Computed values

CdCl2 (cadmium chloride) (space group R-3m, No. 166)
functional: HSE06@PBE
calculated band gap: 4.81 eV
measured: band gap = 6.4 eV (single crystal, near-normal-incidence reflectance)

MgZnSe2 (space group P3m1), (11-20) surface, 8.3 Å film
functional: DFT-PBE
calculated band gap: 2.35 eV

SnHgNP (space group P3m1, No. 156), (11-20) surface plane, t_film = 3.9 Å
functional: DFT-PBE
calculated band gap: 1.25 eV

GeC (germanium carbide) (space group R-3m, No. 166)
functional: HSEsol
calculated band gap: 1.11 eV

CrSBr (chromium sulfide bromide) (space group Pmmn, No. 59), two-dimensional crystal, 2 monolayers
functional: DFT (LDA)
calculated band gap: 0.16 eV
measured: CrSBr (Pmmn): optical gap = 1.33 eV (film, 3 layers, 4 K, micro-photoluminescence)

Nb2W3Mo2 (space group C2/m), (100) surface, 9.9 Å film
functional: DFT (LDA)
calculated band gap: 0.00 eV

intermetallic W2Mo5 (space group C2/m, No. 12), (1 1 0) surface plane, t_film = 13.0 Å
functional: DFT-PBE
calculated band gap: 0.00 eV

cuprite (cuprous oxide)
functional: DFT (LDA)
calculated band gap: 0.50 eV
measured: band gap = 2.17 eV (cuprite)

BN (space group P-6m2), sheet, 1 layer
functional: PBE0@PBE
calculated band gap: 6.33 eV
measured: BN (P-6m2): optical gap = 5.83 eV (film, 1 layer, UV-vis absorption)

GeSi2N4 (space group Pm, No. 6)
functional: r2SCAN0
calculated band gap: 6.55 eV

NaBiF4 (sodium bismuth fluoride) (space group R-3m, No. 166), (11-20) surface plane, t_film = 4.1 Å
functional: PBE0@PBE
calculated band gap: 6.68 eV

CuLiClBr (space group P3m1, No. 156), (11-20) surface plane, t_film = 15.5 Å
functional: r2SCAN+D3(BJ)
calculated band gap: 2.25 eV

NaTl (sodium thallide) (space group Pm-3m, No. 221), (1 1 0) surface plane, t_film = 8.1 Å
functional: PBE+D3(BJ)
calculated band gap: 0.00 eV

RuS2 (ruthenium disulfide) (space group Pnnm, No. 58), (0 0 1) surface plane, t_film = 14.4 Å
functional: DFT-r2SCAN
calculated band gap: 0.30 eV
measured: bulk RuS2 (Pa-3): band gap = 1.3 eV (indirect)

PbSi9 (space group R3m), (11-20) surface, 7.9 Å film
functional: DFT (LDA)
calculated band gap: 0.00 eV

LiGaSi (lithium gallium silicide) (space group F-43m, No. 216)
functional: DFT-r2SCAN
calculated band gap: 0.36 eV